Ag2ScBO4 (I-4) / DFT (PBEsol) / volume: 12 Å³/atom
In3AlAs2Sb2 (Pmm2) / r2SCAN+SOC (remark: doubtful: the gap is so narrow that the bands may be crossed or inverted) / calculated band gap: 0.1 eV
K3HCl2 (P-3m1), +0.75% uniaxial strain along [11-20] / DFT (PBEsol) (remark: without LO-TO splitting) / top optical phonon: 610 cm-1
orthorhombic Ru3ZnAl4 (Pmmm) / r2SCAN meta-GGA / calculated band gap: 0.0 eV
tetragonal cobalt monoboride (CoB) (I41/amd) / DFT-LDA / density of states within about 0.2 eV of the Fermi level: 0.678 states/eV per atom / energy relative to the Cmcm structure: 25.92 meV/atom
hexagonal Sc3CuIn3Si2 (P-62m) / r2SCAN+D3(BJ)-ATM+SOC / energy of formation: -0.5 eV/atom
orthorhombic CaAgZnAl2 (Imm2), fixed SrAgZnAl2 cell / r2SCAN meta-GGA / electron-phonon coupling constant λ: 0.607 / electrons' mean free path at 300 K: 6.221 nm
trigonal HfMo2C3 (P-3m1) / DFT (PBEsol) (remark: without LO-TO splitting) / top optical phonon: 667 cm-1
PdMgF6 (R-3) / r2SCAN meta-GGA / lowest optical phonon at the zone centre (negative if imaginary): 145.8 cm⁻¹ / mean lattice thermal conductivity at 300 K: 10.32 W/(m K) / lattice thermal conductivity across the c axis at 300 K: 8.964 W/(m K) / lattice thermal conductivity along the c axis at 300 K: 13.04 W/(m K) / mean lattice thermal conductivity at 300 K with a single isotope of each element: 10.40 W/(m K)
Ba2IrO4 (I4/mmm) / TM / density of states within about 0.2 eV of the Fermi level: 0.541 states/eV per atom
Ta3NbCr2 (P4/mmm) / r2SCAN+rVV10 / density of states within about 0.2 eV of the Fermi level: 1.042 states/eV per atom
tetragonal LiKSTe4 (I-4) / DFT-LDA / calculated smallest direct gap: 0.147 eV
tetragonal silver iron sulfide (AgFeS2) (I-4) / r2SCAN meta-GGA / largest spin moment on one atom: 3.473 μB
triclinic Hg2AsI2 (P-1), external pressure of 6 GPa / PET-MAD-S 1.6+D3(BJ) (machine-learned potential) (remark: without LO-TO splitting) / top optical phonon: 264 cm-1
rhombohedral La2AgAu (R-3m) / WC / lowest optical phonon at the zone centre (negative if imaginary): 64.28 cm⁻¹
trigonal RbScMnCl6 (P312) / DFT (PBEsol) / elastic constant C44: 6.77 GPa / largest spin moment on one atom: 4.432 μB / Poisson's ratio (Hill average): 0.318 / longitudinal speed of sound in a polycrystal: 3.292 km/s / transverse speed of sound in a polycrystal: 1.700 km/s / elastic Debye temperature: 183.9 K
hexagonal LiTiNO (P-6m2) / r2SCAN meta-GGA / energy of formation: -2.2 eV/atom
indium phosphide (InP) / DFT (PBEsol) / shear modulus (Hill average): 32.37 GPa / Young's modulus (Hill average): 83.59 GPa / elastic constant C11: 94.55 GPa / elastic constant C12: 52.78 GPa / elastic constant C44: 43.43 GPa; vs lab value: shear modulus 34 GPa, Young's modulus 89 GPa, C11 102.2 GPa (zinc-blende, single crystal, 298 K, average of three measurements, ultrasound velocity), C12 57.6 GPa (cubic ZnS structure), C44 45.6 GPa
BaZnO2 (Cmcm), -0.5% biaxial strain in the (001) plane / WC / volume: 15 Å³/atom; vs lab value: unstrained BaZnO2 (P3121): volume 17.00 Å³/atom (diffraction)
cubic CaPdAg4 (F-43m), -0.5% biaxial strain parallel to (111) / SCAN / density of states within about 0.2 eV of the Fermi level: 0.258 states/eV per atom
rhombohedral Hf2ZrN2 (R3m) / HSE06 hybrid DFT / calculated band gap: 0.0 eV
MgV2S2O4 (C2/m) / SCAN (remark: doubtful: it includes the strain energy of another functional's geometry) / energy of mixing from MgV2O6 and MgV2S6 in the C2/m structure: 5.146 meV/atom
GeSi11 (P3m1) / DFT-LDA / calculated band gap: 0.4 eV
orthorhombic Ba2Au2Sn (Immm), +1.5% biaxial strain parallel to (100) / HSE06 hybrid DFT / lowest optical phonon at the zone centre (negative if imaginary): 52.07 cm⁻¹